DFT results

We ran AM05 on BaFe2PbO6 (P4/mmm, no. 123) (same cell size and shape as SrFe2PbO6) and found that its magnetic moment is 0.72 μB/atom.
When YCoAl4 (Cmcm, no. 63) is calculated with DFT-PBE, the formation energy is -0.51 eV/atom.
We ran PBE0 on K2MnS2 (Ibam, no. 72) (remark: not the ground state) and found that its largest spin moment on one atom is 4.295 μB. In the lab, K2MnS2 (Ibam) shows an ordered moment of 2.279 μB (orthorhombic K2MnS2 type, single crystal, for Mn, 4 K, single-crystal neutron diffraction).
When ordered Zr0.5Ti0.5Si (Pmmm, no. 47) is calculated with r2SCAN+rVV10, the calculated band gap is 0.00 eV.
We ran GW (G₀W₀@PBE) on SnC7 (P-43m, no. 215) and found that its calculated smallest direct gap is 2.418 eV.
We ran MACE-MPA-0 (machine-learned potential) on Co2Ni2CuPd (P3m1, no. 156) (+2% axial strain along [0001] at fixed cross-section) and found that its energy relative to the unstrained cell is 4.754 meV/atom and its uniaxial stress, positive in tension is 6.152 GPa.
When TaWS2Se2 (P3m1) (+0.5% biaxial strain in the (0001) plane) is calculated with PBE+D3(BJ), the energy relative to the unstrained cell is 0.663 meV/atom and the mean in-plane stress, positive in tension is 1.230 GPa.
We ran PBE+D3 on AlB5Sb6 (Amm2) and found that its volume is 24.9 Å³/atom.
When ordered Sn0.75Ge0.25O (Cm, no. 8) is calculated with r2SCAN+rVV10, the lattice constant a is 5.018 Å, the lattice constant b is 4.547 Å, the lattice constant c is 11.80 Å, the density is 6.077 g/cm³, the mean distance to the nearest neighbour is 2.059 Å and the β of the conventional cell is 91.12 °.
We ran DFT (LDA) on Ba7CaZr8O24 (Pm-3m) (remark: doubtful: it includes the strain energy of another functional's geometry) and found that its formation energy is -3.84 eV/atom.
We ran HSE06@PBE on Pb2ZrSnO6 (P4/mmm, no. 123) and found that its calculated band gap is 3.57 eV.
When PbGe3Se4 (Cm, no. 8) is calculated with PET-OMat-S (machine-learned potential), the lowest optical phonon at the zone centre (negative if imaginary) is 51.06 cm⁻¹.
We ran DFT-PBEsol on lanthanum scandate (P6_3/mmc, no. 194) (ε_[0001] = +2%, uniaxial) and found that its lattice constant a is 3.713 Å, its lattice constant c is 12.47 Å, its density is 5.172 g/cm³, its mean distance to the nearest neighbour is 2.133 Å, its shortest distance from Sc to its first shell of neighbours is 2.041 Å and its longest distance from Sc to its first shell of neighbours is 2.144 Å. In the lab, unstrained LaScO3 (perovskite, Pnma) shows a density of 5.786 g/cm³ (from unit-cell volume).
When ordered MoS0.5Se1.5 (P3m1, no. 156) ((0001) biaxial strain, ε = +1.5%) is calculated with PBE+D3(BJ), the strain normal to the (0001) plane is -0.585 %.
When a sheet of BiSbSeTe2 (-3% uniaxial strain along a shortest lattice vector) is calculated with DFT-PBEsol, the hole mass (harmonic mean over directions) is 0.342 m_e, the energy relative to the unstrained cell is 5.651 meV/atom and the uniaxial stress, positive in tension is -1.996 N/m.
We ran DFT-PBEsol on ordered W0.5Mo0.5N (P6_3/mmc, no. 194) and found that its volume is 9.9 Å³/atom.
When ordered CdS0.25Se0.25Te0.5 (P3m1, no. 156) (P3m1 configuration, 40% heteroatomic pairs) is calculated with DFT-PBE, the volume is 32.0 Å³/atom.
We ran revPBE on Ni2GaBi (Pmn21) (+1.6% biaxial strain in the (001) plane, other dimensions held) and found that its density of states within about 0.2 eV of the Fermi level is 0.630 states/eV per atom.
When ordered In0.5Al0.5N (Cm, no. 8) (ε_[100] = +1.5%, uniaxial) is calculated with DFT (LDA), the electron effective mass is 0.18 m_e.
We ran DFT-PBEsol on hafnium germanate (Pmmn, no. 59) and found that its volume is 10.4 Å³/atom. Experiment gives HfGeO4 (I41/a) a volume of 10.34 Å³/atom (diffraction).
When Cs2HfPAs (Immm, no. 71) is calculated with SevenNet-l3i5 (machine-learned potential) (remark: doubtful: it relaxed to a cell whose proportions differ from the given one's by over 8%; without LO-TO splitting), the highest zone-center phonon is 326 cm-1.
We ran DFT-PBE on ordered Zr0.5Ti0.5N (Pmmn, no. 59) and found that its volume is 10.9 Å³/atom.
When FePt2Ni (P4/mmm, no. 123) ((110) biaxial strain, ε = +1%) is calculated with DFT-PBEsol, the magnetic moment is 1.20 μB/atom.
We ran DFT-r2SCAN on zirconium disilicide (Fddd, no. 70) and found that its calculated band gap is 0.00 eV. In the lab, ZrSi2 (phase not stated) shows a band gap of 0 eV (metallic, no gap).